RuICl7 (C2)
functional: r2SCAN+rVV10
cell volume per atom: 27.3 Å^3/atom

RbNaB2F8 (P-3)
functional: r2SCAN meta-GGA
cell volume per atom: 14.8 Å^3/atom

RbK3S2 (P4mm)
functional: r2SCAN meta-GGA
cell volume per atom: 32.8 Å^3/atom

CaIrN (P213)
functional: GGA-PBE
cell volume per atom: 15.2 Å^3/atom

GaCo4Fe3 (R-3m)
functional: r2SCAN meta-GGA
cell volume per atom: 11.4 Å^3/atom

HfPdGa (P-6m2)
functional: GGA-PBE
cell volume per atom: 17.3 Å^3/atom
experiment: HfPdGa (P-62c): volume 16.99 Å³/atom (293 K, diffraction)

VInCl3 (P63/mmc)
functional: r2SCAN+rVV10
cell volume per atom: 24.0 Å^3/atom

TlPbAcSe6 (I4cm)
functional: r2SCAN meta-GGA
cell volume per atom: 29.7 Å^3/atom